| Formula | Symmetry | Method | Mean atomic volume [Å3/atom] | expt. |
|---|---|---|---|---|
| ZnSiO3 (zinc metasilicate) | R3c, No. 161 | SevenNet-0 (machine-learned potential) | 8.7 | ZnSiO3 (C2/c): volume 11.05 Å³/atom (diffraction) |